Computed values

We ran rVV10 on trigonal ordered Hf0.8Zr0.2S1.6Te0.4 (space group P3m1, #156) (remark: without LO-TO splitting) and found that its top optical phonon is 315 cm⁻¹.

We ran PET-OMat-S (machine-learned potential) on rhombohedral Co1 F6 Ga1 (space group R-3, #148) (remark: without LO-TO splitting) and found that its top optical phonon is 626 cm⁻¹.

When orthorhombic Ge2 Pb1 Se1 Te2 (space group Immm, #71) is calculated with PET-OMat-S (machine-learned potential) (remark: without LO-TO splitting), the top optical phonon is 120 cm⁻¹.

When tetragonal Co1 Cu1 Pt4 Ru2 (space group P4/mmm, #123) is calculated with rVV10 (remark: without LO-TO splitting), the top optical phonon is 219 cm⁻¹.

We ran PET-MAD-S 1.6 (machine-learned potential) on monoclinic Bi5 P1 Sc6 (space group C2/m, #12) (remark: without LO-TO splitting) and found that its top optical phonon is 290 cm⁻¹.

We ran PBEsol on monoclinic ordered Ba0.5Sr0.5PdRh2In4 (space group P2/m, #10) (remark: without LO-TO splitting) and found that its top optical phonon is 202 cm⁻¹.

We ran r2SCAN on monoclinic Bi4 Li1 O14 Ta3 (space group C2/c, #15) (remark: without LO-TO splitting) and found that its top optical phonon is 870 cm⁻¹.

We ran MACE-MPA-0 (machine-learned potential) on orthorhombic Mg2 O7 Zn5 (space group Imm2, #44) (ordered, space group Imm2, 29% unlike pairs) (remark: without LO-TO splitting) and found that its top optical phonon is 555 cm⁻¹.

We ran PET-OMat-S (machine-learned potential) on rhombohedral Ba6 O15 Pd5 (space group R32, #155) (remark: without LO-TO splitting) and found that its top optical phonon is 565 cm⁻¹.

We ran PET-OMat-S (machine-learned potential) on TiPdNi4 (space group F-43m) (remark: without LO-TO splitting) and found that its top optical phonon is 412 cm⁻¹.

We ran HSE06 on triclinic Br2 Cu2 I2 Zn1 (space group P1, #1) (remark: without LO-TO splitting) and found that its top optical phonon is 193 cm⁻¹.

We ran PBEsol on monoclinic Rb3 Si1 Te3 (space group C2/m, #12) (remark: without LO-TO splitting) and found that its top optical phonon is 426 cm⁻¹.

When rock-salt TaC (space group Fm-3m, #225) is calculated with r2SCAN (remark: doubtful; without LO-TO splitting), the top optical phonon is 534 cm⁻¹.

When hexagonal B1 C1 Co2 (space group P-6m2, #187) is calculated with SevenNet-l3i5 (machine-learned potential) (remark: without LO-TO splitting), the top optical phonon is 727 cm⁻¹.

We ran PET-OMat-S (machine-learned potential) on C4H14F2CoN2O6 (space group P21/c) (remark: without LO-TO splitting) and found that its top optical phonon is 3687 cm⁻¹.

When tetragonal Ag1 La2 Li1 O2 Se2 (space group P-4m2, #115) is calculated with MACE-MPA-0 (machine-learned potential) (remark: without LO-TO splitting), the top optical phonon is 450 cm⁻¹.

We ran PBEsol on tetragonal B1 Fe1 Y1 (space group P4/nmm, #129) (remark: without LO-TO splitting) and found that its top optical phonon is 590 cm⁻¹.

We ran SevenNet-0 (machine-learned potential) on LaRu12B6 (space group R-3m) (remark: without LO-TO splitting) and found that its top optical phonon is 545 cm⁻¹.

We ran MACE-MPA-0 (machine-learned potential) on rhombohedral B2 Ca1 Ge1 O6 (space group R-3, #148) (remark: without LO-TO splitting) and found that its top optical phonon is 1181 cm⁻¹.

Experimentally, unstrained As (R-3m) has a highest zone-centre phonon of 255.7 cm⁻¹ (single crystal, Raman scattering at room temperature). We ran PET-OMat-S+D3(BJ) (machine-learned potential) on gray As (space group R-3m, #166) (+1.2% (0001) biaxial strain) (remark: without LO-TO splitting) and found that its top optical phonon is 246 cm⁻¹.

When orthorhombic ordered Cd0.5Hg0.5Se0.875Te0.125 (space group Pmm2, #25) is calculated with PET-OMat-S (machine-learned potential) (remark: without LO-TO splitting), the top optical phonon is 173 cm⁻¹.

We ran SOGGA on rhombohedral Br6 Ge1 Sr1 (space group R-3m, #166) (remark: without LO-TO splitting) and found that its top optical phonon is 221 cm⁻¹.

We ran rVV10 on triclinic C16H4F6P2Se2 (space group P-1, #2) (remark: without LO-TO splitting) and found that its top optical phonon is 3150 cm⁻¹.

We ran PET-OMat-S (machine-learned potential) on MgCd3Nb4Bi4 (space group Amm2) (remark: without LO-TO splitting) and found that its top optical phonon is 223 cm⁻¹.

When trigonal ordered Hg0.25Cd0.75Se0.5Te0.5 (space group P3m1, #156) is calculated with PBEsol (remark: without LO-TO splitting), the top optical phonon is 187 cm⁻¹.

When trigonal Cd4 Se5 Te1 Zn2 (space group P3m1, #156) is calculated with PET-MAD-S 1.6 (machine-learned potential) (remark: without LO-TO splitting), the top optical phonon is 222 cm⁻¹.

When rhombohedral Hg2 S7 Zn5 (space group R3m, #160) is calculated with PET-OMAD-S (machine-learned potential) (remark: without LO-TO splitting), the top optical phonon is 336 cm⁻¹.

When Mg5PrY2 (space group I4/mmm) is calculated with SevenNet-0 (machine-learned potential) (remark: without LO-TO splitting), the top optical phonon is 183 cm⁻¹.

When TaCo2Al5 (space group I4/mmm) is calculated with EAM (force field) (remark: doubtful: it relaxed to a cell whose proportions differ from the given one's by over 8%; without LO-TO splitting), the top optical phonon is 303 cm⁻¹.

We ran MACE-MPA-0 (machine-learned potential) on monoclinic Ga1 N3 Si1 Zn1 (space group Cc, #9) (remark: without LO-TO splitting) and found that its top optical phonon is 842 cm⁻¹.

When tetragonal Ni3 Pd2 Rh1 (space group P4/mmm, #123) is calculated with MACE-MPA-0 (machine-learned potential) (remark: without LO-TO splitting), the top optical phonon is 223 cm⁻¹.

When orthorhombic Na1 O7 S2 Ta1 (space group Cmcm, #63) is calculated with MACE-MPA-0+D3(BJ) (machine-learned potential) (remark: without LO-TO splitting), the top optical phonon is 999 cm⁻¹.